Simulation summary

According to DFT (LDA), Au2InAlS2Se2 [C2, no. 5] (under biaxial strain of -3% in the (010) plane, other dimensions fixed) has a calculated minimum direct energy gap of 1.795 eV. At the DFT-r2SCAN level, HfVSi2O7 [C2, no. 5] shows an effective mass of electrons of 0.77 m₀. At the DFT-PBEsol level, B2 RuAl [Pm-3m, no. 221] (remark: without LO-TO splitting) shows a top zone-centre optical mode of 323 1/cm. At the PBEsol+DMFT level, Hf2ZrVN4 [Pmmm, no. 47] (at the lattice parameters of Hf2ZrTiN4) shows a largest paramagnetic-state d-shell local moment at long times of 2.174 μ_B and a maximum instantaneous local moment of a d shell of 2.547 μ_B. According to DFT-HSE06, AuRhCu2 [P4/mmm] (remark: doubtful: it relaxed to a cell whose proportions differ from the given one's by over 8%) has a cell volume per atom of 13.7 Å3/atom. According to DFT-PBEsol, Ag3TaSe2Te2 [Cmm2, no. 35] has a calculated E_g of 1.27 eV. In experiments on GaP (F-43m), the volume is 20.24 Å³/atom (diffraction). According to DFT-PBEsol, GaP [P42/mnm, no. 136] has a cell volume per atom of 21.2 Å3/atom. According to HSEsol, ZrCuAuZn [F-43m, no. 216] has a calculated E_g of 0.00 eV. According to DFT-r2SCAN, RbKPdBr4 [Pmmm] (at 3 GPa) has a cell volume per atom of 30.5 Å3/atom. According to SOGGA11, ZnBiO2I [I4mm] (remark: doubtful: it relaxed to a cell whose proportions differ from the given one's by over 8%) has an elastic modulus C11 of 90.63 GPa, an elastic modulus C12 of 47.83 GPa, an elastic modulus C13 of 6.50 GPa, an elastic modulus C33 of 14.09 GPa and an elastic modulus C44 of -16.80 GPa. At the DFT-HSE06 level, K3RbLi2Bi2 [Pm, no. 6] shows a cell volume per atom of 38.6 Å3/atom. According to DFT-PBEsol, CaScGa [P4/nmm, no. 129] has a cell volume per atom of 25.3 Å3/atom. According to M06, cubic double perovskite Ba2MgWO6 has a calculated E_g of 5.23 eV. At the DFT-HSE06 level, ScNi5 [F-43m, no. 216] shows a ν_H of 0.294, an aggregate compressional wave velocity V_P of 6.046 km/s, a transverse elastic wave velocity in the polycrystal of 3.268 km/s and a θ_D from the mean sound velocity of 472.9 K. According to DFT-HSE06, Cd3Mn2SeTe4 [I-4m2, no. 119] (remark: not the ground state) has a largest on-site spin moment of 4.534 μ_B. At the DFT-HSE06 level, Pb2ScNbO6 [P4/mmm] shows a softest optical mode frequency at q = 0 (negative if unstable) of -229.8 1/cm. According to r2SCAN+SOC, Ba2Zn3 [R-3m, no. 166] (at the lattice parameters of Ba2Au3) has a calculated E_g of 0.00 eV. At the SG4 level, HfCuRhIn [F-43m, no. 216] (remark: without LO-TO splitting) shows a top zone-centre optical mode of 175 1/cm. According to r2SCAN+D3(BJ), Sn2S2SeTe [P3m1, no. 156] (under uniaxial strain of +0.5% in the [1-100] direction) has an a-axis lattice constant of 3.815 Å, a cell length c of 12.42 Å, a theoretical density of 5.411 g/cm^3, an average nearest-neighbor distance of 2.675 Å, a minimum first-shell distance around Sn of 2.612 Å and a d_max from Sn to its first coordination shell of 2.895 Å. As measured, GaAs0.5Sb0.5 (alloy, F-43m) has a band gap of 0.81 eV. According to DFT-PBEsol, Ga2SbAs [P3m1, no. 156] (3/3 SL) has a calculated E_g of 0.00 eV. According to DFT (LDA), Zn5SnSi [P4/mmm, no. 123] (at the lattice parameters of Pd5SnSi) has a DOS within ~0.2 eV of E_F of 0.316 states/eV per atom. At the DFT-PBEsol level, MgMn4Sn [F-43m] shows a compression modulus of 190 GPa. According to HISS, CaLa2InS [P4/mmm, no. 123] has a DOS within ~0.4 eV of E_F of 0.427 states/eV per atom and a highest phonon frequency at q = 0 for the cell used in the calculation of 394.3 1/cm. According to DFT-PBEsol, SrCaSe4 [C2, no. 5] has a SrSe2–CaSe2 mixing energy (C2/c endmembers as reference) of 1.499 meV/atom. At the DFT-PBEsol level, NaAg4Br5 [I4/mmm, no. 139] (under biaxial strain of +1.6% in the (001) plane, other dimensions fixed) shows a calculated E_g of 0.73 eV. Experimentally, BaCu3O4 (Cmmm) has a = 5.54, b = 10.97, c = 3.94 Å (diffraction, on the paper's own axes). At the DFT-r2SCAN level, BaCu3O4 [Cmmm, no. 65] shows an a-axis lattice constant of 5.508 Å, a cell length b of 10.97 Å, a cell length c of 3.954 Å, a theoretical density of 5.447 g/cm^3, an average nearest-neighbor distance of 2.029 Å and a minimum first-shell distance around Cu of 1.914 Å. At the DFT-r2SCAN level, zinc-blende SiGe [F-43m] shows a directionally averaged lattice thermal conductivity κ_L at 300 K of 132.0 W m⁻¹ K⁻¹ and an average κ_L at 300 K (isotopically pure) of 199.7 W m⁻¹ K⁻¹. According to HISS, CsGeF3 [P21/m, no. 11] has a calculated E_g of 5.33 eV. At the DFT-HSE06 level, Sc3InN4 [Pm-3m, no. 221] (external pressure of 2.5 GPa) shows a calculated minimum direct energy gap of 1.784 eV. According to DFT-r2SCAN, Ta5Mo3 [P4/mmm] has an a-axis lattice constant of 3.228 Å, a cell length c of 13.03 Å, a theoretical density of 14.59 g/cm^3 and an average nearest-neighbor distance of 2.767 Å. According to PBE0, HfPtSi [F-43m, no. 216] (uniaxial strain ∥ [001]: +2%, transverse dimensions constant) has a calculated E_g of 2.42 eV. At the SevenNet-l3i5 (machine-learned potential) level, TiZnAl [P-6m2, no. 187] shows a modulus of rigidity (Hill average) of 40.00 GPa, an isotropic Young's modulus in the Voigt–Reuss–Hill (VRH) scheme of 108.6 GPa, an elastic modulus C11 of 195.1 GPa, an elastic modulus C12 of 138.2 GPa, an elastic modulus C13 of 89.79 GPa and an elastic modulus C33 of 149.7 GPa.